crystal & symmetry & case & method & remark & volume [Å3/atom] & observed \\
\hline
Hf3Zr3Al6C10 & P3m1 & - & PET-OMat-S (machine-learned potential) & - & 12 & - \\
MgZn3O4 & P3m1 & - & SevenNet-l3i5 (machine-learned potential) & - & 12 & - \\
Zn₂SeTe & R3m & pressure: 3 GPa & vdW-DF-cx & - & 25 & - \\
wurtzite ZnS & - & uniaxial strain ∥ [11-20]: -2.4% & Stillinger-Weber (force field) & - & 20 & unstrained ZnS (P63mc): volume 19.81 Å³/atom (diffraction) \\
Ca₃VRuO₇ & I4mm & - & PBE+U & - & 12 & - \\
TlAlO₂ & Fd-3m & - & PBE & - & 17 & TlAlO2 (R-3m): volume 14.90 Å³/atom (diffraction) \\
Mn₂TeSe & P3m1 & - & PBEsol & - & 27 & - \\
YAl2Si2 & P-3m1 & -1.2% uniaxial strain along [1-100] & r2SCAN & - & 20 & unstrained YAl2Si2 (P-3m1): volume 20.06 Å³/atom (diffraction) \\
hcp Nb & P63/mmc & - & EAM (force field) & doubtful: it relaxed to a cell whose proportions differ from the given one's by over 8% & 18 & Nb (Im-3m): volume 18.07 Å³/atom (diffraction) \\
NbWSe₄ & P-6m2 & - & GFN1-xTB (tight binding) & - & 18 & - \\
In4GaP5 & I-4m2 & - & PET-OMAD-S (machine-learned potential) & - & 24 & - \\
hexagonal Mg₂Ni & P6₂22 & ε_biax = -0.5% in the (11-20) plane & PBEsol & - & 17 & unstrained Mg2Ni (P6222): volume 17.25 Å³/atom (diffraction) \\
Fe₂Ni₃ & P-3m1 & - & PBE & - & 11 & - \\
In6PAs5 & Cm & - & PET-MAD-S 1.6 (machine-learned potential) & - & 28 & - \\
Ge₃SiO₈ & C2/m & uniaxial strain ∥ [100]: +1.5% & rigid-ion Morse (force field) & - & 9 & - \\
WMo₃N₄ & P3m1 & 12% unlike-species pairs, P3m1 ordering & r2SCAN & - & 10 & - \\